rev-vdW-DF2 gives α-germanium(II) selenide a volume of 23 Å³ per atom. When it is measured, the volume is 22.91 Å³/atom (diffraction).

DFT-r2SCAN predicts that EuB2O4 (europium(II) metaborate) (C2/c) has a volume of 12 Å³ per atom. In the lab, EuB2O4 (Pbcn) shows a volume of 12.34 Å³/atom (diffraction).